Crystal  Space group  Case  Functional  Calculated band gap [eV]  experiment
Zr₂Ti₃N₅  C2/m  (001) biaxial strain, ε = +1.5%  DFT-PBE  0.00  -
InGa₂Al₂As₅  I4̄m2  -  PBE+D3(BJ)  0.63  -
GaB₄As₅  R3m  -  rSCAN  0.00  -
wurtzite ZnS  P6₃mc  -  HSEsol  3.15  band gap = 3.91 eV (2H, 2 K, gap at Gamma)
SrLa₂SnO₆  P2₁/c  external pressure of 1.5 GPa  HSE06@PBE  3.49  -
MgO₂  R3̄m  [11̄00]–[0001] shear strain: +3.6%  mBJ  4.78  MgO2 (Pa-3): optical gap = 4.41 eV (nanostructure, UV-Vis absorption)
Sr₃HfTiO₇  I4mm  (110) biaxial strain, ε = +1%  LAK  2.39  -
ZrSSe  P3m1  -  PBE+D3(BJ)  0.42  ZrSSe (P-3m1): band gap = 1.46 eV (single crystal, n-type, approximate)